DFT results

HSEsol predicts that Sn3HgSeTe3 [Amm2, No. 38] has a calculated electronic band gap of 0.0 eV.

GLLB-SC predicts that the (11-20) surface of Ga2AlP3 [P3m1] (7.7 Å film) has a calculated electronic band gap of 2.3 eV.

WC gives the (100) facet of TiSi2-type TiGe2 (5.1 Å film) a calculated electronic band gap of 0.0 eV. Experiment gives bulk TiGe2 (Fddd) a band gap of 0 eV (metallic, no gap).

DFT (PBEsol) predicts that the (010) facet of Nb2As3P [Cm, No. 8] (8.3 Å film) has a calculated electronic band gap of 0.0 eV.

DFT-LDA predicts that a sheet of Ga2SeS has a calculated electronic band gap of 1.9 eV.

optB88-vdW predicts that HfZr2Ti3N6 [C2/m, No. 12] has a calculated electronic band gap of 0.0 eV.

r2SCAN meta-GGA gives the (100) facet of CoCuGe2 [Pmn21, No. 31] (7.0 Å film) a calculated electronic band gap of 0.0 eV.

rev-vdW-DF2 gives a sheet of Sb2SeTe2 [R3m, No. 160] (3 layers) (remark: doubtful: the gap is so narrow that the bands may be crossed or inverted) a calculated electronic band gap of 0.1 eV. As measured, bulk Sb2SeTe2 (alloy, R-3m) has a band gap of 0.42 eV (98 K, FTIR).

DFT (PBEsol) predicts that Al2In2PAs3 [Amm2, No. 38] has a calculated electronic band gap of 0.8 eV.

DFT (PBEsol) predicts that the (110) surface of TaVRu2 [P4/mmm] (8.3 Å film) has a calculated electronic band gap of 0.0 eV.

DFT (PBE) predicts that Cs2KScH6 [Fm-3m, No. 225] has a calculated electronic band gap of 2.8 eV.

r2SCAN+rVV10+SOC predicts that TiSnSi8C10 [R3m, No. 160] has a calculated electronic band gap of 0.0 eV.

DFT (PBE) predicts that Al4Sb2AsBi [I-42m, No. 121] has a calculated electronic band gap of 0.6 eV.

DFT (PBE) predicts that BaSrSbVO6 [Pm] has a calculated electronic band gap of 0.0 eV.

HSE06@PBE gives wurtzite GaP [P63mc, No. 186] a calculated electronic band gap of 2.0 eV. When GaP (P63mc) is measured, the band gap is 2.19 eV (nanostructure, film, 10 K, photoluminescence excitation).

HSE06 hybrid DFT predicts that the (11-20) facet of In4AlP3As2 [R3m, No. 160] (4.2 Å film) has a calculated electronic band gap of 2.5 eV.

DFT (PBEsol) predicts that Al4Sb3As [P-43m, No. 215] has a calculated electronic band gap of 0.7 eV.

DFT (PBEsol) predicts that a (010) film of WMo (about 9 Å thick ({110} on the underlying cubic axes)) has a calculated electronic band gap of 0.0 eV.

r2SCAN+D3(BJ)-ATM predicts that the (100) facet of α-MgH2 (6.7 Å film) has a calculated electronic band gap of 3.8 eV.

DFT (PBEsol) predicts that the (100) facet of AgInBi [Imm2, No. 44] (8.0 Å film) has a calculated electronic band gap of 0.0 eV.

HSE06 hybrid DFT gives the (101) surface of SrCa [P4/mmm] (13.4 Å film) a calculated electronic band gap of 0.0 eV.

TPSS gives Hg2Mg5ZnS4Te4 [P1, No. 1] a calculated electronic band gap of 0.7 eV.

DFT (PBEsol) predicts that a sheet of Nb2Te3S has a calculated electronic band gap of 0.0 eV.

r2SCAN meta-GGA gives the (010) surface of CdBiS2Br [C2/m] (6.0 Å film) a calculated electronic band gap of 1.3 eV.